## TlGaSSe [P3m1]
LDA results
bulk modulus: 34 GPa

## Sc2ZrCo3 [P4/mmm]
HSEsol results
largest spin moment on one atom: 1.406 μB

## CdB2O4 [#87]
rev-vdW-DF2 results
hole mass (harmonic mean over directions): 1.647 m_e

## SnCu2S3 [#164]
PBEsol results
volume: 16.3 Å³ per atom
experiment: SnCu2S3 (Cc): volume = 20.11 Å³/atom (diffraction)

## Be2Cd3SSe4 [I-4m2]
evGW0@r2SCAN results
calculated smallest direct gap: 2.166 eV

## NpSO5, 2D sheet
HSE06 results
ionization potential: 8.40 eV

## FeLaCN [#129], 5 GPa
r²SCAN results
calculated band gap: 0.00 eV

## SnMn3 [#194], 6 GPa
PBEsol results
volume: 12.8 Å³ per atom

## SnCd3Se3Te [#38]
MACE-MPA-0 (machine-learned potential) results
remark: without LO-TO splitting
highest zone-center phonon frequency: 135 cm⁻¹

## Sc4NbP5 [Immm]
r²SCAN results
formation energy: -1.51 eV per atom

## C2H6Cl2SO [#4], 2 GPa
DD-r2SCANH results
calculated band gap: 4.89 eV

## Bi3Ba6N2 [#139], uniaxial [110] strain of -2%
HSE06 results
remark: doubtful: it relaxed to a cell whose proportions differ from the given one's by over 8%
calculated band gap: 0.00 eV